DFT results

formula, symmetry, case, observed, method, remark, result
YGa2AlAs4, #121, -, -, r²SCAN+SOC, -, volume 25.5 Å³/atom
BaRuAs, #129, -2% biaxial strain in the (001) plane, -, PET-OMat-S (machine-learned potential), -, energy relative to the unstrained structure 7.746 meV per atom; mean in-plane normal stress in the tension-positive convention -2.093 GPa
Ca2Pb, Fm-3m, -, -, DFT (PBEsol), -, volume 35.6 Å³/atom
NaScGeBr3Cl3, P1, -, -, r2SCAN meta-GGA, -, hole eff. mass (directional harmonic avg.) 1.313 m_e
Ta2AlSn3, #42, -, -, HSE06 hybrid DFT, -, ΔHf 0.03 eV/atom
W3VSi2C6, #156, at 5 GPa, -, PET-MAD-S 1.6 (machine-learned potential), -, wavenumber of the lowest-lying optical phonon at the Brillouin zone centre (negative if imaginary) 35.32 cm-1
Mg2CdZnSe4, #115, -, -, r2SCAN meta-GGA, -, static dielectric constant 8.2
CuSiSbS, #160, -, -, PET-OMAD-S (machine-learned potential), without LO-TO splitting, highest optical phonon frequency at Γ 528 cm-1
hafnium(IV) chloride, #121, on the lattice of TiCl4, -, LMBJ, -, theoretical smallest direct gap 6.178 eV
TiMnPb, P63/mmc, -, -, MS-PBEl, doubtful, magnetic moment 0.66 μB/atom
Ti3SnO8, P-43m, -, -, PBEsol+DMFT, -, largest long-lived d-shell local moment in the paramagnetic state 0.000 μ_B; instantaneous d-shell moment (maximum over sites) 1.147 μ_B
LiAgAl2Se3Te, #1, -, -, PET-OMAD-S (machine-learned potential), -, "shear modulus (VRH average) 16.70 GPa; aggregate Young's modulus Y (VRH) 44.42 GPa; highest Γ-point phonon frequency of the simulation cell 357.6 cm-1; energy of mixing ΔE_mix (reference states: Li2Al2Se3Te and Ag2Al2Se3Te, both in space group C2) -3.430 meV per atom; Voigt-Reuss-Hill Poisson ratio ν_VRH 0.330; longitudinal wave velocity of the polycrystalline aggregate 3.844 km s⁻¹"
Zr2Ga, #194, -, -, vdW-DF-C09, without LO-TO splitting, highest optical phonon frequency at Γ 222 cm-1
SrMgPdGe2, I-4m2, -, -, r²SCAN+SOC, -, N(E) within ~0.2 eV of EF 0.314 states/eV per atom
Ba2CaRuSe6, I4/m, -, -, DFT (PBEsol), -, N(E) within ~0.2 eV of EF 0.750 states/eV per atom; spin polarization near EF -7.66 %; shear modulus (VRH average) 13.80 GPa; aggregate Young's modulus Y (VRH) 38.13 GPa; C11 83.20 GPa; C12 64.61 GPa
ZrTaFe2, #123, -, -, DFT (PBEsol), -, transverse wave speed cT in a polycrystalline solid 2.452 km s⁻¹; elastic Debye temperature θD 336.1 K
MoRh6Si, #123, -, -, r2SCAN meta-GGA, -, N(E) within ~0.2 eV of EF 0.605 states/eV per atom
MgZnO2, P63mc, at 3 GPa, -, rigid-ion Morse (force field), -, volume 11.6 Å³/atom
MgCdZn2Se4, Amm2, -, -, DFT (PBEsol), -, ΔHf -0.76 eV/atom
magnesium orthogermanate, #164, -, -, HLE17, -, electron effective mass m* 0.46 m_e
PdNi2Ga, P4/mmm, -0.8% biaxial strain in the (110) plane, -, PET-OMat-S (machine-learned potential), -, volume 12.6 Å³/atom
chalcopyrite zinc tin diarsenide, -, -1% biaxial strain in the (001) plane, unstrained ZnSnAs2 (I-42d): volume 25.04 Å³/atom (diffraction), r2SCAN meta-GGA, -, volume 25.0 Å³/atom
ZrO2, Pca21, -, "ZrO2 (monoclinic, P21/c): smallest direct gap 5.3 eV (electron energy loss spectroscopy)", vdW-DF-C09, -, theoretical smallest direct gap 3.866 eV
CaZr2Ir2, #139, -, -, rev-vdW-DF2, -, volume 22.5 Å³/atom